{"formula": "κ-carbide AlFe3C", "case": "-0.75% (110) biaxial strain", "xc": "DFT-PBE", "remark": "doubtful", "cell volume per atom [Å³/atom]": 11}
{"formula": "orthorhombic perovskite TiBaO3", "case": "+2% (100) biaxial strain", "experimental value": "unstrained TiBaO3 (orthorhombic perovskite, Amm2): static permittivity = 800 (213 to 268 K, approximate, below 100 MHz)", "xc": "DFT-PBEsol", "εs": 48}
{"formula": "Cd2RuLi", "sg": "Fm-3m", "xc": "DFT-PBE", "incompressibility [GPa]": 86}
{"formula": "MgB2ZrO6", "sg": "R-3", "case": "in the MgB2TiO6 lattice", "xc": "DFT-PBEsol", "lowest Γ-point phonon frequency excluding acoustic modes (imaginary reported as negative) [cm⁻¹]": 138.0, "mean electronic dielectric constant ε∞": 3.700, "static refractive index n(0) averaged over directions": 1.924, "birefringence (ne − no)": -0.134}
{"formula": "RuZrPb2O6", "sg": "R3m", "xc": "SevenNet-0 (machine-learned potential)", "formation enthalpy [eV atom⁻¹]": -1.7}
{"formula": "wurtzite BN", "case": "under uniaxial strain of +0.5% in the [0001] direction", "experimental value": "unstrained BN (hexagonal, P63/mmc): highest zone-centre phonon = 1370 cm⁻¹ (Lorentz oscillator parameters from literature infrared data)", "xc": "DFT-PBEsol", "remark": "without LO-TO splitting", "highest optical phonon frequency at Γ [cm⁻¹]": 1113}
{"formula": "CSi5", "sg": "P3m1", "xc": "revTPSS", "cell volume per atom [Å³/atom]": 17}
{"formula": "cubic KCdF3", "sg": "Pm-3m", "xc": "DFT-r2SCAN", "calculated Eg [eV]": 3.8}